First-principles data

Formula; Symmetry; Case; Functional; Result; expt.
cotunnite-type BaCl2; -; -; LDA; volume 27.0 Å³/atom; volume = 29.24 Å³/atom (diffraction)
ZnK4P2; R-3m, no. 166; -; PBE+D3; calculated band gap 1.02 eV; -
rock-salt ScSb; -; (110) plane strained biaxially by +1%; r2SCAN; "density of states within about 0.2 eV of the Fermi level 0.144 states/eV per atom; Drude plasma energy (mean over directions) 2.537 eV; resistivity times mean free path, ρλ (mean over directions) 52.94 10⁻¹⁶ Ω m²; energy relative to the unstrained cell 2.113 meV/atom; mean in-plane stress, positive in tension 1.305 GPa"; -
GeO2; P42/mnm, no. 136; cell parameters taken from OsO2; PBEsol; "mean distance to the nearest neighbour 1.934 Å; mean distance from the Ge site to its 6 nearest neighbours 1.987 Å"; -
rhombohedral NbKO3; -; (0001) plane strained biaxially by -0.75%; GW (G0W0@PBE); calculated band gap 3.38 eV; -
HgTe; F-43m, no. 216; -; PBEsol; "shear modulus (Hill average) 14.08 GPa; Young's modulus (Hill average) 38.01 GPa; elastic constant C11 52.57 GPa; elastic constant C12 36.79 GPa; elastic constant C44 20.76 GPa; Poisson's ratio (Hill average) 0.349"; shear modulus = 14.6 GPa (290 K, Hill average from single-crystal stiffnesses), Young's modulus = 39.4 GPa (290 K, Hill average from single-crystal stiffnesses), C11 = 54.8 GPa (zincblende, 290 K), C12 = 36.6 GPa (cubic), C44 = 20.4 GPa (single crystal, 290 K), Poisson's ratio = 0.344 (isotropic average of measured elastic constants)
TiSi3C4; P3m1, no. 156; -; GFN1-xTB (tight binding); volume 11.3 Å³/atom; -
trogtalite (CoSe2); -; -; PBE; density of states within about 0.4 eV of the Fermi level 0.752 states/eV per atom; -